Ti3Mo3Ir2 intermetallic (R32) was studied in DFT-LDA, where its cell volume per atom equals 14.7 Å3/atom. Within r2SCAN+rVV10, the niobium vanadium sulfide NbVS6 (P-1) is found to have a cell volume per atom of 18.4 Å3/atom. Within r2SCAN meta-GGA, the barium silver copper telluride BaAg2CuTe3 (C2/m) is found to have a cell volume per atom of 27.6 Å3/atom. BaUO2F4 (I-4) was studied in r2SCAN meta-GGA, where its cell volume per atom equals 21.8 Å3/atom. Within DFT (PBE), the lithium indium oxide LiInO2 (I41/amd) is found to have a cell volume per atom of 11.4 Å3/atom. Within r2SCAN meta-GGA, Rb3UTaO7 (Cmcm) is found to have a cell volume per atom of 16.6 Å3/atom. Measurements on MgAlBO4 (Pnma) find a volume of 8.66 Å³/atom (diffraction). Within r2SCAN meta-GGA, sinhalite (MgAlBO4) is found to have a cell volume per atom of 8.6 Å3/atom. AgInGeS4 (I-4) was studied in r2SCAN meta-GGA, where its cell volume per atom equals 23.5 Å3/atom. Tl2CaO2 (P-3m1) was studied in r2SCAN meta-GGA, where its cell volume per atom equals 19.6 Å3/atom. In the lab, KIO3 (P1) shows a volume of 17.76 Å³/atom (diffraction). KIO3 (Cm) was studied in r2SCAN+rVV10, where its cell volume per atom equals 17.1 Å3/atom. Within r2SCAN+rVV10, Ac2Al2I (P63/mmc) is found to have a cell volume per atom of 32.2 Å3/atom. Ca2MgCd3 intermetallic (P63/mmc) was studied in DFT (PBEsol), where its cell volume per atom equals 24.7 Å3/atom. Within r2SCAN meta-GGA, PbBr2O4 (Fddd) is found to have a cell volume per atom of 16.9 Å3/atom. Within DFT (PBEsol), Ca2AcHF6 (Imm2) is found to have a cell volume per atom of 13.1 Å3/atom. Within r2SCAN meta-GGA, Nb6GaPb (Pm-3) is found to have a cell volume per atom of 18.2 Å3/atom. the cesium beryllium niobium oxide CsBeNbO4 (F-43m) was studied in r2SCAN meta-GGA, where its cell volume per atom equals 18.4 Å3/atom. the potassium yttrium vanadium oxide K3Y2V3O12 (Ia-3d) was studied in r2SCAN meta-GGA, where its cell volume per atom equals 14.9 Å3/atom. Within r2SCAN meta-GGA, LiTeO3 (R3) is found to have a cell volume per atom of 11.5 Å3/atom. Within r2SCAN meta-GGA, SrZnGeO4 (I-4) is found to have a cell volume per atom of 14.4 Å3/atom. Within r2SCAN+U, Li6NiCo2O6F3 (P-1) is found to have a cell volume per atom of 8.0 Å3/atom. the thallium lanthanum oxide TlLaO2 (R-3m) was studied in r2SCAN+rVV10, where its cell volume per atom equals 19.0 Å3/atom. the strontium magnesium phosphide Sr2Mg7P (P-3) was studied in r2SCAN meta-GGA, where its cell volume per atom equals 27.9 Å3/atom. Experiment gives K2AgBi (C2221) a volume of 35.01 Å³/atom (diffraction). K2AgBi intermetallic (Cmcm) was studied in DFT (PBEsol), where its cell volume per atom equals 34.6 Å3/atom. Within r2SCAN+rVV10, SrRh2BP (I4mm) is found to have a cell volume per atom of 16.8 Å3/atom. CsYHg4 intermetallic (P6/mmm) was studied in r2SCAN meta-GGA, where its cell volume per atom equals 31.7 Å3/atom. Within r2SCAN+rVV10, the rubidium magnesium aluminum fluoride RbMgAlF6 (Imma) is found to have a cell volume per atom of 13.6 Å3/atom. When TmB2C2 (P4/mbm) is measured, the volume is 9.86 Å³/atom (diffraction). Within r2SCAN meta-GGA, TmB2C2 (P4/mbm) is found to have a cell volume per atom of 9.8 Å3/atom. When SnO (P4/nmm) is measured, the volume is 17.46 Å³/atom (diffraction). alpha-SnO (P4/nmm) was studied in vdW-DF-cx, where its cell volume per atom equals 17.2 Å3/atom. Within r2SCAN+rVV10, RbMg4Sb3 (P4/mmm) is found to have a cell volume per atom of 30.7 Å3/atom. Experimentally, CuScO2 (R-3m) has a volume of 12.75 Å³/atom (diffraction). Within r2SCAN meta-GGA, rhombohedral CuScO2 is found to have a cell volume per atom of 12.8 Å3/atom. CaSi(BO3)2 (R-3) was studied in r2SCAN meta-GGA, where its cell volume per atom equals 9.4 Å3/atom. In experiments on Li2AuGe (F-43m), the volume is 14.68 Å³/atom (diffraction). the lithium gold germanide Li2AuGe (F-43m) was studied in DFT (PBEsol), where its cell volume per atom equals 14.5 Å3/atom.